Crystal	Symmetry	Case	Method	Remark	Result	experiment
AgZn5	I4/mcm	-	PBEsol	without LO-TO splitting	top zone-centre optical mode 266 cm-1	-
ScV2Si4	I4/mmm	8 GPa	TM	-	density of states N(E) averaged over approximately EF ± 0.2 eV 0.604 states/eV per atom	-
C7H5NO5	P-1	-0.75% biaxial strain parallel to (001)	r2SCAN+D3(BJ)-ATM	-	conduction-band effective mass 3.49 m0	-
In3Ga3NP4As	P1	-1.5% biaxial strain in the (010) plane	r2SCAN+D4	-	energy relative to the unstrained structure 4.823 meV atom⁻¹; average in-plane normal stress (+ tensile, − compressive) -2.458 GPa	-
AgCd2GaS4	Pm	-	PBEsol	-	volume 23.2 Å³ per atom	AgCd2GaS4 (Pmn21): volume = 23.30 Å³/atom (293 K, diffraction)
Ba2NiO2F2	I4/mmm	-	r2SCAN+SOC	-	density of states N(E) averaged over approximately EF ± 0.2 eV 0.257 states/eV per atom; largest single-site spin moment (m_max) 1.051 μB; maximum absolute site-resolved orbital moment m_orb 0.105 μB	-
ZrVPd2Si4	Pmmm	-	r²SCAN	-	density of states N(E) averaged over approximately EF ± 0.2 eV 0.475 states/eV per atom	-
Sr2Mg2SiGe	Pmc2_1	at the lattice parameters of Ba2Mg2SiGe	r²SCAN	-	calculated bandgap 0.32 eV	-